First-principles data

crystal & symmetry & case & theory & calculated direct band gap [eV] & experiment \\
\hline
willemite-II trisilicon tetranitride & No. 220 & at a pressure of 20 GPa & HSE06@PBE & 5.914 & Si3N4 (cubic spinel, Fd-3m) at ambient pressure: band gap = 4.8 eV (powder, soft X-ray absorption and emission spectroscopy) \\
BaSrHf2O6 & P4/mmm & - & GW (G0W0@PBE) & 5.349 & - \\